Simulation summary

Calculations on B5N2P3 in Imm2 with DFT (PBE) yield a calculated Eg^dir of 0.737 eV.
Calculations on a (110) slab of AlCuTe2 in I-42d (6.4 Å slab) with HSE06 hybrid DFT yield a calculated Eg^dir of 0.914 eV. Measurements on bulk AlCuTe2 (chalcopyrite, I-42d) find a band gap of 2.06 eV (300 K).
With HSE06@PBE, we obtain for a (001) slab of orthorhombic InS in Pnnm (5.9 Å slab) a calculated Eg^dir of 1.749 eV. Measurements on bulk InS (orthorhombic, Pnnm) find a smallest direct gap of 2.58 eV (single crystal, 10 K, optical absorption).
With HSE06@PBE, we obtain for a nanosheet of ZrPCl in P3m1 (1 layer thick) a calculated Eg^dir of 2.911 eV.
With DFT (PBEsol), we obtain for ZrSiC2 in P6_3mc a calculated Eg^dir of 0.645 eV.
Calculations on a (010) slab of AlGaSe3 in Cm (5.7 Å slab) with HSE06@PBE yield a calculated Eg^dir of 1.838 eV.
Calculations on a (0001) slab of alpha-quartz SiO2 in P3_221 (7.3 Å slab) with vdW-DF yield a calculated Eg^dir of 3.580 eV. When bulk SiO2 (P42/mnm) is measured, the optical gap is 8.75 eV (single crystal, 290 K, optical absorption threshold).
Calculations on a (001) slab of alpha-PbO2-type GeO2 (4.8 Å slab) with RPBE yield a calculated Eg^dir of 3.566 eV. In the lab, bulk GeO2 (rutile, P42/mnm) shows a band gap of 4.68 eV (10 K, optical absorption).
With optB86b-vdW, we obtain for the (010) surface of SiGe3 in Imm2 (6.5 Å film, hydrogen-capped) a calculated Eg^dir of 0.809 eV.
Calculations on CdGeSe2 in R3m with DFT-LDA (remark: doubtful: the gap is so narrow that the bands may be crossed or inverted) yield a calculated Eg^dir of 0.471 eV.
Calculations on a (100) slab of SnTiO4 in Pmn2_1 (4.6 Å slab) with DFT (PBEsol) yield a calculated Eg^dir of 1.469 eV.
With HSE06 hybrid DFT, we obtain for MoWS4 in C2/m a calculated Eg^dir of 2.161 eV. Experiment gives MoWS4 (alloy, P63/mmc) a smallest direct gap of 1.92 eV (80 K, reflectance).
With revPBE, we obtain for BiLaOSe2 in P4/nmm a calculated Eg^dir of 0.683 eV.
With GLLB-SC, we obtain for TiZrO4 in P2/c a calculated Eg^dir of 5.316 eV. Experiment gives TiZrO4 (alloy, Pbcn) a band gap of 3.65 eV (diffuse reflectance at room temperature).
With HSE06 hybrid DFT, we obtain for a (11-20) slab of SnNaN in P6_3mc (10.0 Å slab) a calculated Eg^dir of 1.318 eV.
With PBE0@PBE, we obtain for the (110) surface of zinc-blende GaN in F-43m (4.8 Å film) a calculated Eg^dir of 3.493 eV. As measured, bulk GaN (β, F-43m) has a band gap of 3.23 eV (300 K, direct).